Calculated properties

* Nb6MnAl (Pm-3, no. 200): GGA-PBEsol (remark: without LO-TO splitting) top zone-centre optical mode 319 1/cm
* Si4Ge3Sn (Pmm2), +4.5% biaxial strain in the (010) plane: GFN1-xTB (tight binding) (remark: without LO-TO splitting) top zone-centre optical mode 333 1/cm
* ordered In0.5Ga0.5Bi (Pmm2, no. 25): PET-OMat-S (machine-learned potential) (remark: doubtful: it relaxed to a cell whose proportions differ from the given one's by over 8%; without LO-TO splitting) top zone-centre optical mode 116 1/cm
* LaYSbBi (R3m, no. 160): HSE06 hybrid DFT (remark: without LO-TO splitting) top zone-centre optical mode 166 1/cm
* SrTiH4 (R-3m, no. 166), under 4 GPa: GGA-PBEsol (remark: without LO-TO splitting) top zone-centre optical mode 1607 1/cm
* TaAl2C2 (P63/mmc, no. 194): PET-OMat-S (machine-learned potential) (remark: without LO-TO splitting) top zone-centre optical mode 624 1/cm
* OsO2F4 (P61, no. 169), +1.5% (0001) biaxial strain: rVV10 (remark: without LO-TO splitting) top zone-centre optical mode 957 1/cm
* Ti3V3MoCo (R-3, no. 148): MACE-MPA-0 (machine-learned potential) (remark: without LO-TO splitting) top zone-centre optical mode 264 1/cm
* CO2 (P42/mnm): HSE06+D3 (remark: without LO-TO splitting) top zone-centre optical mode 2431 1/cm; vs observed: CO2 (alpha-CO2 (cubic), Pa-3): highest zone-centre phonon 2344 cm⁻¹ (film, 65 K, infrared transmission spectroscopy)
* LaSc2ZnN (P4/mmm, no. 123): HSE06 hybrid DFT (remark: without LO-TO splitting) top zone-centre optical mode 415 1/cm
* MgTiS3 (C2/c, no. 15): MACE-MPA-0 (machine-learned potential) (remark: without LO-TO splitting) top zone-centre optical mode 432 1/cm
* C6Al2Cl10N2S4 (P-1), at 0.5 GPa: rVV10 (remark: without LO-TO splitting) top zone-centre optical mode 1493 1/cm